First-principles data

When Ti5MoN6 [P63/mmc] is calculated with r2SCAN, the bulk modulus is 304 GPa.

When Th2TcAl3 [P63/mmc, no. 194] is calculated with r2SCAN, the bulk modulus is 107 GPa.

We ran r2SCAN+U on Co3(AsO4)2 [P21/c] and found that its bulk modulus is 123 GPa.

When SrCaSi [Pnma, no. 62] is calculated with r2SCAN+rVV10, the bulk modulus is 38 GPa.

We ran r2SCAN+rVV10 on Na6OTe2 [Fm-3m, no. 225] and found that its bulk modulus is 22 GPa.

When rock-salt YS is calculated with r2SCAN, the bulk modulus is 100 GPa. When it is measured, the bulk modulus is 96.95 GPa (single crystal, from ultrasonic single-crystal elastic constants).

We ran r2SCAN on PuRhB4 [Cmmm, no. 65] and found that its bulk modulus is 220 GPa.

When thiospinel CuCr2S4 is calculated with r2SCAN, the bulk modulus is 97 GPa.

When Ti8C4O3 [C2/m, no. 12] is calculated with r2SCAN, the bulk modulus is 223 GPa.

We ran r2SCAN+rVV10 on CuGaSiSe4 [I-4, no. 82] and found that its bulk modulus is 48 GPa.

We ran r2SCAN on Zr3Co8Cu [R3m, no. 160] and found that its bulk modulus is 164 GPa.

We ran r2SCAN on Sc3HfN4 [Cmmm, no. 65] and found that its bulk modulus is 230 GPa.

When La3Mn2S6Cl [P21] is calculated with r2SCAN, the bulk modulus is 44 GPa.

We ran r2SCAN+rVV10 on Cd2ZnTe2Se [P3m1] and found that its bulk modulus is 49 GPa.

We ran r2SCAN+rVV10 on BaZr(BO3)2 [R-3c, no. 167] and found that its bulk modulus is 102 GPa.

When Y2HfO5 [Cmcm, no. 63] is calculated with r2SCAN, the bulk modulus is 153 GPa.

We ran r2SCAN on Y3GaO6 [Cmc21, no. 36] and found that its bulk modulus is 150 GPa.

When Cd2Ge2Sb3N [C2, no. 5] is calculated with r2SCAN, the bulk modulus is 58 GPa.

When Sc3SiN2 [P63/mmc, no. 194] is calculated with r2SCAN, the bulk modulus is 154 GPa.

We ran r2SCAN on ScZr2N3 [C2/m, no. 12] and found that its bulk modulus is 247 GPa.

We ran PBEsol on BaLu2Te4 [Pnma, no. 62] and found that its bulk modulus is 45 GPa.

When Zr2VN3 [Immm, no. 71] is calculated with r2SCAN, the bulk modulus is 245 GPa.

When PrInO3 [Pnma] is calculated with r2SCAN+rVV10, the bulk modulus is 168 GPa.

We ran r2SCAN on Sr2BN2Br [R-3m, no. 166] and found that its bulk modulus is 49 GPa.

We ran r2SCAN on NaCaAsO4 [Cmcm, no. 63] and found that its bulk modulus is 81 GPa.

We ran r2SCAN on titanite-type CaAlSiO4F and found that its bulk modulus is 140 GPa.

We ran r2SCAN+rVV10 on stannite Cu2BeSnS4 and found that its bulk modulus is 86 GPa.

When Pd9Si2 [Pnma] is calculated with r2SCAN, the bulk modulus is 178 GPa.

When Mg2WO5 [Cmcm, no. 63] is calculated with r2SCAN, the bulk modulus is 133 GPa.

We ran r2SCAN+rVV10 on Sb4Se3S3 [Pmc21] and found that its bulk modulus is 30 GPa.

When TiGa6 [P63/mmc, no. 194] is calculated with r2SCAN, the bulk modulus is 90 GPa.

We ran r2SCAN on Cu2MnI4 [I-42m, no. 121] and found that its bulk modulus is 22 GPa.